When Cu5Ge2 (Cmcm) is calculated with r2SCAN meta-GGA, the magnetic moment is 0.00 Bohr magnetons per atom.

We ran r2SCAN+rVV10 on EuZn₅ (P6/mmm, #191) and found that its bulk modulus is 77 GPa.

When CrBr₃ (R3̄, #148) is calculated with HSE06 hybrid DFT, the computed band gap is 3.00 eV. In experiments on CrBr3 (R-3), the optical gap is 1.48 eV (1.6 K, photoluminescence).

When Ag₂PS₃ (P2₁/c, #14) is calculated with r2SCAN+rVV10, the bulk modulus is 43 GPa.

We ran r2SCAN meta-GGA on TmNbSi (P4/nmm) and found that its bulk modulus is 115 GPa.

We ran r2SCAN meta-GGA on Ca₂NdTaO₆ (Pc, #7) and found that its enthalpy of formation is -3.44 eV/atom.

We ran r2SCAN+U on 2H-BaMnO₃ (P6₃/mmc, #194) and found that its computed minimum vertical gap between the valence and conduction bands is 2.75 eV.

When a (101̄0) slab of Sc₂Cu₃Si (P6₃/mmc, #194) is calculated with r2SCAN meta-GGA (remark: on (10−10), with the saddle 0.21 eV below the gas), the r2SCAN E_act for surface dissociation of H₂ (gas-phase initial state) is 0 eV.